First-principles data

We ran r2SCAN on ordered Hf0.75Ti0.25V2 in Cm, No. 8 and found that its average volume per atom is 16.3 Å³ per atom.

When potassium magnesium tin telluride (K2MgSnTe4) in I-42m, No. 121 is calculated with r2SCAN, the average volume per atom is 34.9 Å³ per atom.

When potassium lanthanum oxide (KLaO2) in R-3m, No. 166 is calculated with HSE06, the average volume per atom is 18.6 Å³ per atom. As measured, it has a volume of 18.49 Å³/atom (diffraction).

We ran BEEF-vdW on Co3S4 in Fd-3m and found that its average volume per atom is 15.1 Å³ per atom. In the lab, Co3S4 (Fd-3m) shows a volume of 14.84 Å³/atom (diffraction).

When intermetallic La5In2 in C2/c, No. 15 is calculated with r2SCAN, the average volume per atom is 33.5 Å³ per atom.

We ran r2SCAN on HgCd4Te5 in I-4 and found that its average volume per atom is 35.2 Å³ per atom.

When lithium magnesium silicide (Li2MgSi) in P-43m, No. 215 is calculated with r2SCAN, the average volume per atom is 16.0 Å³ per atom.

We ran r2SCAN on scandium oxide (Sc2O3) in R-3, No. 148 and found that its average volume per atom is 11.9 Å³ per atom. When Sc2O3 (Ia-3) is measured, the volume is 11.96 Å³/atom (diffraction).

When Bi5Os2O12 in C2/m is calculated with r2SCAN, the average volume per atom is 14.7 Å³ per atom.

When ordered Sb2Te1.5Se1.5 in Cm, No. 8 is calculated with HSE06+D3, the average volume per atom is 27.9 Å³ per atom.

When calcium copper tin phosphide (Ca3Cu2Sn2P4) in P-3m1, No. 164 is calculated with r2SCAN+rVV10, the average volume per atom is 21.6 Å³ per atom.

We ran r2SCAN+rVV10 on scandium indium sulfide (Sc3InS6) in I4_1/amd, No. 141 and found that its average volume per atom is 22.7 Å³ per atom.

We ran r2SCAN+rVV10 on Sc3BO6 in Pnma and found that its average volume per atom is 10.8 Å³ per atom.

When intermetallic Li2Pd13 in P-1, No. 2 is calculated with r2SCAN, the average volume per atom is 14.7 Å³ per atom.

When iron cobalt boride (FeCoB2) in Pmn2_1, No. 31 is calculated with r2SCAN, the average volume per atom is 7.8 Å³ per atom.

We ran HSE06+D3 on MoTeSe in P-3m1 and found that its average volume per atom is 20.8 Å³ per atom.

When lanthanum titanium oxide (La2Ti3O9) in C2/m, No. 12 is calculated with r2SCAN, the average volume per atom is 12.5 Å³ per atom.

We ran r2SCAN+U on AgCoPO4 in P-1 and found that its average volume per atom is 11.7 Å³ per atom. In experiments on it, the volume is 11.54 Å³/atom (diffraction).

We ran r2SCAN on titanium nickel boride (Ti2Ni21B6) in Fm-3m, No. 225 (treated as non-magnetic) and found that its average volume per atom is 9.7 Å³ per atom.

When rock-salt ScN in Fm-3m, No. 225 (treated as non-magnetic) is calculated with r2SCAN+rVV10, the average volume per atom is 11.3 Å³ per atom. Experiment gives ScN (Fm-3m) a volume of 10.94 Å³/atom (diffraction).

We ran HSE06 on Zr5Ti7O24 in Pc and found that its average volume per atom is 10.7 Å³ per atom.

We ran r2SCAN+U+rVV10 on europium gadolinium copper oxide (EuGdCuO4) in I4mm, No. 107 and found that its average volume per atom is 12.7 Å³ per atom.

We ran r2SCAN on Zr4TlC3 in P63/mmc and found that its average volume per atom is 15.8 Å³ per atom.

When TmHI2 in P6_3/mmc, No. 194 is calculated with rev-vdW-DF2, the average volume per atom is 25.5 Å³ per atom.